{"formula": "K2ClI", "sg": "R-3m", "case": "(11-20) surface, 11.4 Å film", "xc": "PBEsol+D3(BJ)", "calculated direct band gap [eV]": 3.799}
{"formula": "stishovite (SiO2)", "sg": "P42/mnm", "case": "(110) surface, 11.9 Å film", "xc": "GGA-PBEsol", "calculated direct band gap [eV]": 3.978, "experiment": "bulk SiO2 (P42/mnm): optical gap = 8.75 eV (single crystal, 290 K, optical absorption threshold)"}
{"formula": "ordered InSe0.5S0.5", "sg": "P6_3mc", "case": "freestanding sheet, layer count 2", "xc": "LDA", "calculated direct band gap [eV]": 1.082}
{"formula": "MoWSe3Te", "sg": "C2/m", "case": "freestanding sheet, layer count 2", "xc": "r2SCAN+D3(BJ)", "calculated direct band gap [eV]": 1.351}
{"formula": "ordered In0.5Al0.5P", "case": "film, in (11-20) orientation,, ~8 Å thick ({110} of the parent cubic lattice), outermost P replaced by N", "xc": "HSE03", "calculated direct band gap [eV]": 1.546}
{"formula": "(11-20)-oriented HCdOCl surface", "sg": "P6_3mc", "case": "d_slab = 3.7 Å", "xc": "HSE06@PBE", "calculated direct band gap [eV]": 5.053}
{"formula": "lead cadmium sulfide Pb3CdS4", "sg": "R-3m", "case": "(11-20) face, d_slab = 10.2 Å", "xc": "GGA-PBEsol", "calculated direct band gap [eV]": 0.623}
{"formula": "rutile GeO2", "sg": "P42/mnm", "xc": "HSE06@PBE", "calculated direct band gap [eV]": 3.018, "experiment": "band gap = 4.6 eV (rutile, single crystal, spectroscopic ellipsometry)"}
{"formula": "strontium fluoride SrF2", "case": "film, in (111) orientation,, with a thickness of about 10 Å", "xc": "HSE06", "calculated direct band gap [eV]": 8.317}
{"formula": "cubic KBH4", "sg": "F-43m", "xc": "RPBE+D3", "calculated direct band gap [eV]": 6.577}
{"formula": "HgCd2STe2", "sg": "Imm2", "xc": "GGA-PBEsol", "remark": "doubtful: the gap is so narrow that the bands may be crossed or inverted", "calculated direct band gap [eV]": 0.092}
{"formula": "(0001)-oriented corundum-type In2S3 surface", "case": "d_slab = 11.7 Å", "xc": "GGA-PBE", "calculated direct band gap [eV]": 0.959, "experiment": "bulk In2S3 (β, tetragonal, spinel type, I41/amd): smallest direct gap = 2.03 eV"}
{"formula": "(110)-oriented Li2SiO3 surface", "sg": "Cmc2_1", "case": "d_slab = 14.0 Å", "xc": "HSE06@PBE", "calculated direct band gap [eV]": 5.928}
{"formula": "rocksalt RbF", "sg": "Fm-3m", "xc": "HSE06", "calculated direct band gap [eV]": 7.505, "experiment": "band gap = 10.35 eV (NaCl structure)"}
{"formula": "ordered Hf0.5Ti0.5O2", "sg": "I-4m2", "xc": "HSE03", "calculated direct band gap [eV]": 3.713}
{"formula": "(100)-oriented ordered ZnSe0.2Te0.8 surface", "sg": "I-4", "case": "d_slab = 9.5 Å", "xc": "GGA-PBE", "calculated direct band gap [eV]": 1.366}
{"formula": "yttrium chloride YCl3", "sg": "C2/m", "case": "freestanding sheet, 1L", "xc": "HSE06@PBE", "calculated direct band gap [eV]": 6.620}
{"formula": "Zr3Se2S4", "sg": "P-1", "case": "freestanding sheet, layer count 2", "xc": "r2SCAN+rVV10", "calculated direct band gap [eV]": 1.613}
{"formula": "PbBrI", "sg": "P3m1", "case": "freestanding sheet, layer count 4", "xc": "SCAN", "calculated direct band gap [eV]": 2.328}
{"formula": "dreyerite (VBiO4)", "case": "(110) face, d_slab = 7.8 Å", "xc": "HSE06", "calculated direct band gap [eV]": 3.459}
{"formula": "Al2B3N5", "sg": "C2", "xc": "HSE06@PBE", "calculated direct band gap [eV]": 5.189}
{"formula": "In2AlNAs2", "sg": "Imm2", "case": "(100) surface, 7.7 Å film", "xc": "GGA-PBEsol", "calculated direct band gap [eV]": 0.169}
{"formula": "WSSe", "sg": "R3m", "case": "freestanding sheet, layer count 2", "xc": "LDA", "calculated direct band gap [eV]": 1.194, "experiment": "WSSe (alloy, P63/mmc): optical gap = 1.77 eV (1 layer, micro-photoluminescence peak)"}
{"formula": "(10-10)-oriented R8 Si surface", "sg": "R-3", "case": "6.1 Å thick hydrogen-passivated film", "xc": "HSE06", "calculated direct band gap [eV]": 2.253, "experiment": "bulk Si (Fd-3m): smallest direct gap = 3.43 eV (0 K, at zone centre)"}
{"formula": "(010)-oriented ordered Sn0.25Si0.75 surface", "sg": "Fmm2", "case": "9.6 Å thick hydrogen-passivated film", "xc": "GGA-PBEsol", "calculated direct band gap [eV]": 0.902}
{"formula": "(010)-oriented alpha-V2O5 surface", "case": "d_slab = 11.5 Å", "xc": "GGA-PBEsol", "calculated direct band gap [eV]": 1.675, "experiment": "bulk V2O5 (Pmmn): smallest direct gap = 2.3 eV (powder, diffuse reflectance)"}
{"formula": "HfZrO4", "sg": "Pmmn", "case": "(100) surface, 7.2 Å film", "xc": "GGA-PBE", "calculated direct band gap [eV]": 3.646}
{"formula": "Zr2IrAuSn2 intermetallic", "sg": "R3m", "xc": "HSE06", "calculated direct band gap [eV]": 1.938}
{"formula": "zinc oxide ZnO", "case": "(10-10) face, d_slab = 5.7 Å", "xc": "LDA", "calculated direct band gap [eV]": 1.533, "experiment": "bulk ZnO (P63mc): band gap = 3.4 eV (298 K)"}
{"formula": "(100)-oriented MgGeO3 surface", "sg": "C2/m", "case": "d_slab = 10.7 Å", "xc": "LDA", "calculated direct band gap [eV]": 1.747, "experiment": "bulk MgGeO3 (Pbca): optical gap = 5.68 eV (polycrystal, 295 K, diffuse reflectance)"}
{"formula": "Cd2AsCl", "sg": "P3m1", "case": "(11-20) surface, 8.9 Å film", "xc": "HSE06", "calculated direct band gap [eV]": 1.437}
{"formula": "aluminum arsenide AlAs", "case": "film, in (10-10) orientation,, ca. 14 Å thick, outermost arsenic exchanged for phosphorus", "xc": "LDA", "calculated direct band gap [eV]": 1.658}